Calculated properties

DFT (PBEsol) gives tetragonal Mg3RhAg2 (P4/mmm) a bulk elastic modulus of 85 GPa.
PET-MAD-S 1.6 (machine-learned potential) gives Be2Zn3S5 (R3m) a bulk elastic modulus of 82 GPa.
DFT (PBEsol) gives rhombohedral CdBe3Se3Te (R3m) a bulk elastic modulus of 65 GPa.
HSE06 hybrid DFT gives La2AsO2 (I4/mmm) a bulk elastic modulus of 68 GPa.
DFT (PBEsol) predicts that tetragonal MgIrZn (I4mm) has a bulk elastic modulus of 117 GPa.
When YS (Fm-3m) is measured, the bulk modulus is 96.95 GPa (single crystal, from ultrasonic single-crystal elastic constants). PET-OMAD-S (machine-learned potential) predicts that rocksalt YS has a bulk elastic modulus of 96 GPa.
DFT (PBEsol) predicts that orthorhombic MoCo2 (Cmcm) has a bulk elastic modulus of 286 GPa.
DFT (PBEsol) predicts that tetragonal BaPtAl6 (P4/mmm) has a bulk elastic modulus of 80 GPa.
SevenNet-0 (machine-learned potential) gives monoclinic LaHTe2 (P2_1/m) (remark: doubtful: it relaxed to a cell whose proportions differ from the given one's by over 8%) a bulk elastic modulus of 28 GPa.
PET-OMAD-S (machine-learned potential) predicts that tetragonal Au2CdSiTe4 (I-42m) has a bulk elastic modulus of 55 GPa.
PET-OMAD-S (machine-learned potential) gives orthorhombic InGaAl2P4 (Amm2) a bulk elastic modulus of 77 GPa.
DFT (PBEsol) predicts that monoclinic LuTaS4 (P2/c) has a bulk elastic modulus of 83 GPa.
DFT-LDA predicts that tetragonal BeMg2ZnS4 (P-42m) has a bulk elastic modulus of 76 GPa.
SevenNet-l3i5 (machine-learned potential) gives La3Zn2Sn (P4/mmm) a bulk elastic modulus of 45 GPa.
PET-OMat-S (machine-learned potential) predicts that monoclinic Nb2WVC4 (Cm) has a bulk elastic modulus of 298 GPa.
DFT (PBEsol) predicts that cubic Y6Al2N (Fm-3m) has a bulk elastic modulus of 66 GPa.
PET-MAD-S 1.6 (machine-learned potential) predicts that Mg3Hg3Se2S4 (Cm) has a bulk elastic modulus of 52 GPa.
SevenNet-l3i5 (machine-learned potential) predicts that CdAl2O4 (P-42m) has a bulk elastic modulus of 100 GPa.
DFT (PBEsol) gives orthorhombic MoIr5 (Cmmm) a bulk elastic modulus of 370 GPa.
DFT (PBEsol) predicts that orthorhombic BaMg2As2 (Fddd) has a bulk elastic modulus of 47 GPa.
DFT (PBEsol) gives orthorhombic TiMoPtNi (Pmmm) a bulk elastic modulus of 237 GPa.
DFT (PBEsol) predicts that trigonal Hg4S2SeTe (P3m1) has a bulk elastic modulus of 51 GPa.
DFT (PBEsol) gives tetragonal BaCaSn (P4/nmm) a bulk elastic modulus of 29 GPa.
DFT (PBEsol) gives tetragonal HfZr4Ag (P4/mmm) a bulk elastic modulus of 105 GPa.